Simulation summary

1. monoclinic TlSbP2S6 (space group P21): DFT-HSE06 theoretical bandgap energy 2.6 eV; vs observed: band gap 2.34 eV (powder, diffuse reflectance)
2. cubic Ni16Hf6Ge7 (space group Fm-3m): DFT-r2SCAN theoretical bandgap energy 0.0 eV
3. Sc5ZrC4 (space group C2/m): DFT-r2SCAN theoretical bandgap energy 0.0 eV
4. Ag2MgGeO4 (space group I-4): DFT-HSE06 theoretical bandgap energy 2.0 eV
5. AlCr4S8 (space group F-43m): DFT-HSE06 theoretical bandgap energy 0.0 eV
6. cubic Ga3In2Y3O12 (space group Ia-3d): TASK theoretical bandgap energy 4.6 eV; vs observed: Ga3In2Y3O12 (Ia-3d): band gap 4.96 eV (powder, Cr3+-doped phosphor host)
7. tetragonal CdCaO2 (space group P4/mmm): DFT-HSE06 theoretical bandgap energy 1.8 eV; vs observed: Cd0.5Ca0.5O (alloy, Fm-3m): optical gap 2.83 eV
8. monoclinic MnTl2Cl4 (space group P21/m): DFT-HSE06 theoretical bandgap energy 4.3 eV